{"formula": "CaIn₂ intermetallic", "sg": "P6₃/mmc", "case": "(0001)-plane biaxial strain: +2.4%", "xc": "DFT (LDA)", "volume [Å³/atom]": 26.0}
{"formula": "BiSe", "sg": "P63/mmc", "xc": "DFT-PBEsol", "volume [Å³/atom]": 26.7, "experiment": "BiSe (Fm-3m): volume = 26.87 Å³/atom (diffraction)"}